Calculated properties

Sn3SiO5 (Pbcm) by r2SCAN+rVV10 -> mass density 5.65 g/cc, formation energy ΔEcp relative to the most competing phases 52 meV per atom, cohesive energy per atom 5.22 eV atom⁻¹
Sr2AlSbO5 (Pca21) by r²SCAN -> calculated minimum direct energy gap 3.92 eV
CaBi2O6 (P42/mnm) by r²SCAN -> total magnetic moment per atom 0.00 μB/atom
Ca4MgNiSi2(301) slab (I4/mcm), spin-unpolarized by r²SCAN -> surface energy γ 0.91 J m⁻²
LiCuVO4 (Imma) by r2SCAN+U -> V/N 10.1 A^3/atom; vs experiment: volume 10.29 Å³/atom (diffraction)
HfTi5C6 (C2/m) by r2SCAN+DMFT at 600 K with a fixed double counting, paramagnetic -> DMFT bandgap Eg in the PM phase 0.0 eV, DMFT mass enhancement 1.04, Sommerfeld coefficient γ per formula unit from DMFT 3.6 mJ/(mol K²), largest instantaneous local magnetic moment along one axis from DMFT 1.47 Bohr magnetons, largest long-lived local moment along one axis in paramagnetic DMFT 0.04 Bohr magnetons
Mn3Si (trimanganese silicide) (Pm-3n) by r²SCAN -> V/N 12.7 A^3/atom; vs experiment: Mn3Si (Fm-3m): volume 11.67 Å³/atom (diffraction)
TmScS3 (Pnma) by r²SCAN -> modulus of rigidity 40 GPa, Young's modulus E 102 GPa
MnO (manganese(II) oxide) (I-4m2) by HSE06 -> calculated bandgap energy 1.77 eV; vs experiment: MnO (Fm-3m): band gap 3.7 eV
BeSeO4 (beryllium selenate) (I-4), (110) face by r²SCAN (remark: may be polar) -> surface energy γ 0.92 J m⁻²
FeScGeSe5 (P-1) by r2SCAN+rVV10 -> V/N 23.4 A^3/atom
IrAsO5 (P21212) by r2SCAN+rVV10 -> V/N 10.2 A^3/atom
Li2CoTa3S7 (Pm) by r2SCAN+rVV10 -> maximum atomic magnetic moment μ_max 2.00 Bohr magnetons, magnetization 0.00 T, magnitude of the spin polarisation P at the Fermi energy 0.00 %, energy gain of the FM state over the most stable alternative spin configuration -155 meV per magnetic atom
RuVO5 (P-1) by r2SCAN+rVV10 -> V/N 10.3 A^3/atom
GdZn3O4 (P21/m) by r²SCAN -> calculated bandgap energy 0.00 eV
La3Sc2AlO9 (C2/c) by HSE06 -> calculated minimum direct energy gap 5.59 eV
CsCuF4 (I4/mcm) by PBE0 -> formation energy per atom -2.02 eV atom⁻¹
La6VN (P4/nmm) by r²SCAN -> mass density 5.99 g/cc, cohesive energy per atom 4.50 eV atom⁻¹, DOS at the Fermi level 0.90 per eV per atom
NiInO3 (P31c) by r2SCAN+U -> formation energy per atom -1.42 eV atom⁻¹
AlNO4 (C2) by r2SCAN+rVV10 -> formation energy per atom -1.44 eV atom⁻¹
Mg4InPSe4 (Pmn21) by r2SCAN+rVV10 -> total magnetic moment per atom 0.00 μB/atom
Zr2TiMo4Se14 (P312) by HSE06 -> calculated minimum direct energy gap 0.76 eV
NiW2O6 (P21/c) by r²SCAN -> mass density 8.93 g/cc, formation energy ΔEcp relative to the most competing phases 53 meV per atom, cohesive energy per atom 6.20 eV atom⁻¹
CuMn2Cr2VS8 (Imm2) by HSE06 -> calculated bandgap energy 0.00 eV
BaSe (barium selenide) (Immm) by HSE06 -> calculated bandgap energy 2.30 eV; vs experiment: BaSe (NaCl structure, Fm-3m): band gap 3.42 eV (2 K, indirect, X-Gamma)
CrC3O6 (Pnnn) by r2SCAN+U+rVV10 -> maximum atomic magnetic moment μ_max 2.46 Bohr magnetons, magnetization 0.00 T, energy gain of the FM state over the most stable alternative spin configuration -9 meV per magnetic atom
TiMoN2 (P63/mmc) by r²SCAN -> mass density 7.27 g/cc, cohesive energy per atom 6.09 eV atom⁻¹, DOS at the Fermi level 0.434 per eV per atom
Ir4B (P21/m) by r²SCAN -> mass density 19.75 g/cc, formation energy ΔEcp relative to the most competing phases 6 meV per atom, cohesive energy per atom 7.05 eV atom⁻¹, DOS at the Fermi level 0.60 per eV per atom
TiGeSb2S6 (P6322) by HSE06 -> calculated minimum direct energy gap 0.69 eV, calculated band gap in the presence of spin-orbit coupling 0.55 eV
LiMg8Mn2ScV3O15 (Cm) by r2SCAN+U -> mass density 4.25 g/cc
MgW2CoP4 (P-6m2) by r2SCAN+rVV10 -> formation energy per atom -0.43 eV atom⁻¹
MgVCrCuZnSn (C2/m) by r²SCAN -> maximum atomic magnetic moment μ_max 3.42 Bohr magnetons, magnetization 0.00 T, magnitude of the spin polarisation P at the Fermi energy 0.00 %